{"compound": "monoclinic SnCuSbSe3 (010) surface", "space_group": "P21/m", "system": "10.0-Å-thick slab", "method": "HISS", "calculated minimum direct energy gap [eV]": 1.108}
{"compound": "hexagonal Pb3Zr5O", "space_group": "P63/mcm", "system": "point defect Vac(Pb)^{×}, 36-atom supercell, elemental reference states", "method": "LAK", "remark": "doubtful: it includes the strain energy of another functional's geometry", "formation enthalpy [eV]": 1.9}
{"compound": "Al2Ga3NP4", "system": "thin film exposing the (010) face, roughly 8 angstroms thick, using the ordered phase's crystallographic axes, outermost phosphorus atoms replaced by antimony", "method": "DFT-PBEsol", "mean distance to the closest neighbouring atom [Å]": 2.197, "height difference Δz between the highest and lowest atoms [Å]": 7.277, "distance from a substituent to the closest unsubstituted atom of the slab [Å]": 2.552}
{"compound": "tetragonal CaBa5 (110) surface", "space_group": "P4/mmm", "system": "10.3-Å-thick slab", "method": "DFT (r2SCAN)", "DOS near EF (about ±0.2 eV) [states/eV per atom]": 1.439}
{"compound": "tetradymite-type Bi2Se2Te", "method": "SCAN0", "calculated maximum bandgap in the neighbourhood of the Fermi energy [eV]": 1.742, "calculated HOMO-LUMO energy gap ΔEHL [eV]": 1.742, "observed": "Bi2Se2Te (alloy, R-3m): band gap = 0.25 eV (ARPES at 10-80 K)"}
{"compound": "Cr2Ir", "space_group": "Fd-3m", "system": "Cu substituting for Cr, 1 in 16", "method": "DFT-PBEsol", "DOS near EF (about ±0.4 eV) [states/eV per atom]": 0.832}
{"compound": "MgZr2Pt", "space_group": "P4mm", "system": "(110) surface, 9.4 Å film", "method": "DFT (r2SCAN)", "DOS near EF (about ±0.2 eV) [states/eV per atom]": 0.779}
{"compound": "MgV4O10", "space_group": "P-1", "system": "neutral O vacancy (site 3 of 5), 30-atom cell", "method": "B3LYP", "calculated maximum bandgap in the neighbourhood of the Fermi energy [eV]": 2.369, "calculated HOMO-LUMO energy gap ΔEHL [eV]": 2.369, "total magnetic moment per cell [μ_B]": 6, "highest spin moment of any atom [μ_B]": 1.540}
{"compound": "orthorhombic HgCdCs4Te4", "space_group": "I222", "method": "DD-r²SCANH", "calculated bandgap energy [eV]": 3.0}
{"compound": "orthorhombic La2MgO4", "space_group": "Cmce", "method": "hybrid DFT (HSE06)", "calculated maximum bandgap in the neighbourhood of the Fermi energy [eV]": 4.854, "calculated HOMO-LUMO energy gap ΔEHL [eV]": 4.854}
{"compound": "CaY4Pt5", "space_group": "P4/mmm", "method": "DFT (r2SCAN)", "DOS near EF (about ±0.2 eV) [states/eV per atom]": 0.459}
{"compound": "hexagonal AlIrTa", "space_group": "P-62m", "method": "DFT-PBEsol", "cell volume per atom [Å^3/atom]": 15}
{"compound": "A15 triniobium aluminide", "space_group": "Pm-3n", "method": "PBEsol+DMFT", "highest long-lived on-site d-electron moment in the paramagnetic (PM) phase [μ_B]": 0.176, "largest instantaneous d-electron local moment [μ_B]": 1.744}
{"compound": "SnIn5Au3", "system": "thin film exposing the (010) face, slab thickness ca. 14 Å, Miller indices {110} in the underlying cubic lattice, Ag substitution at the outermost In positions", "method": "DFT (r2SCAN)", "DOS near EF (about ±0.2 eV) [states/eV per atom]": 0.334}
{"compound": "orthorhombic PbO (lead(II) oxide)", "space_group": "P212121", "system": "(010)-oriented surface, 8.2-Å-thick slab", "method": "hybrid DFT (HSE06)", "IP [eV]": 4.9}
{"compound": "tetragonal RhMn3La2P4", "space_group": "P-4m2", "system": "point defect Vac(P)^{×} (next to 4 Mn), 30-atom supercell, elemental reference states", "method": "DFT (r2SCAN)", "remark": "doubtful: the cells may be in different spin or electronic states, so their differences needn't come from the stated change", "formation enthalpy [eV]": 1.0}
{"compound": "tetragonal Ru4VSi3", "space_group": "P4/mmm", "system": "point defect Va(Si)^{×} (site 1 of 3), 32-atom supercell, elemental reference states", "method": "DFT (r2SCAN)", "formation enthalpy [eV]": 0.3}
{"compound": "orthorhombic Ni4Yb2AsP3", "space_group": "Amm2", "method": "GAM", "DOS near EF (about ±0.4 eV) [states/eV per atom]": 0.459, "alloy formation enthalpy from the I4/mmm parent compounds YbNi2P2 and YbNi2As2 [meV per atom]": 9.662}
{"compound": "triclinic ZnHgCdSe3", "space_group": "P1", "system": "point defect Vac(Zn)^{×} (site 1 of 2), supercell of 24 atoms", "method": "r²SCAN0", "remark": "doubtful", "total magnetic moment per cell [μ_B]": 0.500, "highest spin moment of any atom [μ_B]": 0.145}
{"compound": "orthorhombic BiCoO3 (bismuth cobaltite)", "space_group": "Pnma", "method": "CHGNet 0.3.0 (machine-learned potential)", "remark": "doubtful: it relaxed to a cell whose proportions differ from the given one's by over 8%", "cell volume per atom [Å^3/atom]": 12}
{"compound": "Hf2TiVO8", "space_group": "Pmmm", "system": "neutral Ti-on-Hf antisite (site 2 of 2), 36-atom cell, from the pure elements", "method": "vdW-DF2", "remark": "doubtful: it includes the strain energy of another functional's geometry", "formation enthalpy [eV]": 0.9}
{"compound": "tetragonal AlCuCoTa", "space_group": "P4mm", "method": "DFT (r2SCAN)", "cell volume per atom [Å^3/atom]": 13}
{"compound": "Ba3SrPt4Te4", "space_group": "C2/m", "method": "DFT (r2SCAN)", "ΔEf [eV/atom]": -1.3}
{"compound": "monoclinic Ga6Te5Se", "space_group": "Cm", "method": "MACE-MPA-0+D3(BJ) (machine-learned potential)", "remark": "without LO-TO splitting", "top zone-centre optical mode [cm^-1]": 256}
{"compound": "orthorhombic Al4PAsSb2", "space_group": "Amm2", "method": "r²SCAN+rVV10", "remark": "doubtful: it includes the strain energy of another functional's geometry", "ΔEf [eV/atom]": -0.4}
{"compound": "monoclinic SnAg5Se6 (010) surface", "space_group": "C2/m", "system": "17.3-Å-thick slab", "method": "hybrid DFT (HSE06)", "E_vac − EF [eV]": 5.3}
{"compound": "orthorhombic ZnSiO3 (zinc metasilicate)", "space_group": "Pnma", "method": "DFT-PBEsol", "static dielectric constant ε0": 20}
{"compound": "A15 CoV3", "system": "point defect Ru(V), on 1 of 24 sublattice sites", "method": "DFT (r2SCAN)", "ΔE_sub [eV]": -0.1}
{"compound": "tetragonal AuNi2Zr2", "space_group": "P4/mbm", "method": "DFT-PBEsol", "DOS near EF (about ±0.4 eV) [states/eV per atom]": 0.701}
{"compound": "monoclinic Ag2Ca3F8", "space_group": "P2/m", "method": "hybrid DFT (HSE06)", "lattice parameter a [Å]": 6.839, "b lattice parameter [Å]": 3.659, "unit-cell edge length c [Å]": 9.690, "density ρ [g/cm3]": 3.342, "mean distance to the closest neighbouring atom [Å]": 2.271, "angle between the a and c axes of the conventional cell [°]": 89.55}
{"compound": "NaHgPbSb", "space_group": "F-43m", "system": "Se substituting for Sb, 1 in 8", "method": "hybrid DFT (HSE06)", "calculated HOMO-LUMO energy gap ΔEHL [eV]": 0.000}
{"compound": "hexagonal ScSH (11-20) surface", "space_group": "P-6m2", "system": "6.9-Å-thick slab", "method": "DFT (LDA)", "IP [eV]": 5.5}